formula & space group & case & measured & functional & remark & result \\
\hline
PtIrNiV & Pmmm & - & - & DFT (PBEsol) & without LO-TO splitting & top zone-centre optical mode 238 cm-1 \\
CuMgO₂ & Cmme & [010] axis strained uniaxially by +3% & - & HSE06 hybrid DFT & without LO-TO splitting & top zone-centre optical mode 532 cm-1 \\
Ga$_3$InP$_4$ & Pm & P = 6 GPa & - & DFT (PBEsol) & - & min. optical phonon freq. at Γ (imag. as negative) 43.71 cm-1 \\
In$_3$Co$_2$Zr$_3$ & P-62m & - & - & MACE-MPA-0 (machine-learned potential) & - & arithmetic mean of the Voigt and Reuss shear moduli 50.76 GPa; aggregate Young's modulus Y (VRH) 132.0 GPa; single-crystal elastic constant C11 180.6 GPa; single-crystal elastic constant C12 87.20 GPa; single-crystal elastic constant C13 78.03 GPa; single-crystal elastic constant C33 151.1 GPa \\
Cd$_2$MgTe$_3$ & Pm & - & - & DFT (PBEsol) & - & E$_f$ -0.53 eV atom⁻¹ \\
Y3RuZn2 & P4/mmm & - & - & TPSS & - & volume 21.2 Å3/atom \\
LiCsGeF$_6$ & P312 & - & - & PET-MAD-S 1.6 (machine-learned potential) & - & volume 16.6 Å3/atom \\
Al$_2$GaZnAg & I4mm & - & - & PBEsol+D3 & - & density of states within about 0.2 eV of the Fermi energy 0.264 states/eV per atom \\
MgY2Ag & P4/mmm & - & - & r2SCAN meta-GGA & - & e-ph resistivity at 300 K (I ∥ ab) 38.41 μΩ-cm; phonon-limited resistivity along the c axis at 300 K 49.85 μΩ-cm; EPC constant λ 0.443; electronic MFP λ$_e$ (T = 300 K) 3.777 nm \\
Ir$_3$WTi$_4$ & I4/mmm & - & - & PET-OMat-S (machine-learned potential) & - & arithmetic mean of the Voigt and Reuss shear moduli 87.70 GPa; aggregate Young's modulus Y (VRH) 231.3 GPa; single-crystal elastic constant C11 340.8 GPa; single-crystal elastic constant C12 140.2 GPa; single-crystal elastic constant C13 152.9 GPa; single-crystal elastic constant C33 343.7 GPa \\
BiLaNa$_2$S$_4$ & P2/m & - & - & r2SCAN meta-GGA & - & length of lattice vector a 7.093 Å; unit-cell parameter b 4.138 Å; c-axis length 7.155 Å; ρ$_{calc}$ 4.383 g/cm3; mean NN distance 2.877 Å; cell angle beta (conventional cell) 109.7 ° \\
Ta5Pt & C2/m & +0.75% biaxial strain in the (100) plane & - & r2SCAN meta-GGA & - & volume 17.6 Å3/atom \\
HfNbCSn & P-6m2 & - & - & r2SCAN meta-GGA & - & ρ(300 K) 40.5 μΩ-cm \\
Bi$_2$N & R-3m & - & - & rVV10 & - & K$_0$ 60 GPa \\
Cu2SiS3 & Imm2 & - & Cu2SiS3 (Cc): band gap = 2.56 eV (powder) & HISS & - & calculated minimum direct energy gap 1.687 eV \\
MnCo4Ga3 & R-3m & -3.6% biaxial strain in the (0001) plane, other dimensions held & - & r2SCAN meta-GGA & - & mean NN distance 2.379 Å; d$_{min}$(Mn–first shell) 2.399 Å; longest Mn–neighbour distance in the first coordination sphere 2.490 Å \\
SnSrTeO$_6$ & P312 & - & - & DFT (PBEsol) & - & E$_f$ -1.86 eV atom⁻¹ \\
ZnNaK$_2$F$_6$ & Fm-3m & - & - & WC & - & E$_f$ -2.38 eV atom⁻¹ \\
ZnKRbO$_2$ & I4mm & - & - & PET-MAD-S 1.6 (machine-learned potential) & - & volume 21.4 Å3/atom \\
Ca$_2$SbPtN$_2$ & Pmmm & - & - & DFT (PBEsol) & - & K$_0$ 88 GPa \\
Fe$_7$Mn & Fm-3m & - & - & MEAM (force field) & - & isotropic aggregate V$_P$ 5.412 km s⁻¹; transverse acoustic velocity v$_T$ in polycrystalline form 2.415 km s⁻¹; Debye temperature from elastic constants 355.9 K \\
BeGaAlSe4 & I-4 & +0.8% biaxial strain in the (001) plane & - & DFT (PBEsol) & - & volume 22.1 Å3/atom \\
ZnHg$_4$Se$_2$Te$_3$ & Imm2 & under +3% shear between [001] and [010] & - & Stillinger-Weber (force field) & without LO-TO splitting & top zone-centre optical mode 288 cm-1 \\
YZr2N3 & I4/mmm & +1% biaxial strain in the (001) plane & - & DFT (PBEsol) & - & min. optical phonon freq. at Γ (imag. as negative) 175.5 cm-1 \\
BaAs$_3$ & C2/m & ε$_{biax}$ = -0.8% in the (001) plane & - & DFT (PBEsol) & without LO-TO splitting & top zone-centre optical mode 244 cm-1 \\
PtV$_5$ & Cmmm & - & - & HISS & - & volume 13.1 Å3/atom \\
Sr$_3$Ra$_3$Te$_2$O$_4$ & P-1 & - & - & r2SCAN meta-GGA & - & calculated minimum direct energy gap 2.169 eV \\
Zn$_2$SeTe & R3m & ε$_{biax}$ = +2% in the (0001) plane & - & DFT (PBEsol) & - & volume 25.8 Å3/atom \\
Ag$_2$Na$_2$Br$_3$I & C2 & - & - & PET-OMat-S (machine-learned potential) & - & volume 35.3 Å3/atom \\
InCd$_2$NaBr$_6$ & R3 & - & - & HSE06 hybrid DFT & - & calculated VBM–CBM gap 1.78 eV \\
EuGe2-type barium silicide & - & under biaxial strain of +1.5% in the (10-10) plane, other dimensions fixed & BaSi2 (orthorhombic, Pnma): highest zone-centre phonon = 486 cm⁻¹ (film, Raman microscopy) & SevenNet-0 (machine-learned potential) & without LO-TO splitting & top zone-centre optical mode 258 cm-1 \\
In$_4$Ca$_2$SiGe$_3$ & Cm & - & - & DFT (PBEsol) & - & isotropic aggregate V$_P$ 4.016 km s⁻¹; transverse acoustic velocity v$_T$ in polycrystalline form 2.243 km s⁻¹; Debye temperature from elastic constants 257.0 K \\